DFT results

compound & symmetry & functional & volume [A^3/atom] & measured \\
\hline
monoclinic Li3Ga2AlO6 & C2/m & PBEsol & 8.6 & - \\
hexagonal TaNb5N6 & P-62m & PBE & 10.9 & - \\
fcc gold & - & SevenNet-0 (machine-learned potential) & 18.1 & volume 16.96 Å³/atom (diffraction) \\
monoclinic ordered Sc0.5In0.5N & Cm & r2SCAN & 12.1 & - \\
trigonal In2GaP2Sb & P3m1 & PBE & 27.7 & - \\
trigonal LuCuNI & P3m1 & PET-OMAD-S (machine-learned potential) & 19.3 & - \\
cubic caesium lead bromide & Pm-3m & r2SCAN & 41.8 & volume 40.45 Å³/atom (diffraction) \\
paraelectric caesium dihydrogen phosphate & - & AM05 & 14.6 & volume 14.67 Å³/atom (diffraction) \\
galena (lead monosulfide) & - & LDA & 25.4 & volume 26.15 Å³/atom (diffraction) \\
PbSnO3 & R3c & PBE+D3 & 14.4 & PbSnO3 (Fd-3m): volume 15.39 Å³/atom (diffraction) \\
half-Heusler NiZnSb & - & PBEsol & 16.7 & - \\
orthorhombic hafnium digermanide & Cmcm & PBEsol & 17.5 & volume 18.03 Å³/atom (diffraction) \\
monoclinic Sn2MoWO10 & Pm & PET-OMAD-S (machine-learned potential) & 15.9 & - \\
chalcopyrite cadmium germanium diarsenide & - & SCAN & 25.2 & - \\
orthorhombic Cd3ZnTeSe3 & Amm2 & PBEsol & 28.1 & - \\
monoclinic Bi3SbTe6 & Cm & PBE+D3(BJ) & 33.1 & - \\
triclinic Zn3Hg3S4Se2 & P1 & PET-OMAD-S (machine-learned potential) & 23.1 & - \\
scheelite-type yttrium orthoarsenate & I41/a & PBEsol & 11.6 & YAsO4 (I41/amd): volume 12.40 Å³/atom (diffraction) \\
SnSi2Ge & R3m & GFN1-xTB (tight binding) & 25.1 & - \\
monoclinic ordered Al0.5Ga0.5P & Cm & PET-MAD-S 1.6 (machine-learned potential) & 20.4 & - \\
cubic ordered Zn0.75Cd0.25S & P-43m & PBE & 21.5 & - \\
In2GaAsSb2 & P3m1 & PBE & 31.8 & - \\
monoclinic In4Al2P3As3 & Cm & PBEsol & 24.9 & - \\
columbite titanium(IV) oxide & - & SevenNet-l3i5 (machine-learned potential) & 10.5 & TiO2 (P42/mnm): volume 10.41 Å³/atom (diffraction) \\
pyrite-type CdS2 & - & CHGNet 0.3.0+D3(BJ) (machine-learned potential) & 20.6 & - \\
rhombohedral Sc2InGaO6 & R3 & PBEsol & 11.4 & - \\
cubic TiGa3 & Pm-3m & PBEsol & 15.2 & TiGa3 (I4/mmm): volume 15.75 Å³/atom (diffraction) \\
hexagonal Cu3Sn & P63/mmc & r2SCAN & 14.1 & Cu3Sn (Cmcm): volume 14.29 Å³/atom (293 K, diffraction) \\
Y3Sc3FeSb2 & Amm2 & LAK & 25.3 & - \\
body-centered cubic wolfram & - & AM05 & 15.6 & volume 15.85 Å³/atom (diffraction) \\
monoclinic TiVSi4 & P2/c & PET-OMat-S (machine-learned potential) & 13.5 & - \\
hexagonal SiSbAsO7 & P63 & PBEsol & 14.1 & - \\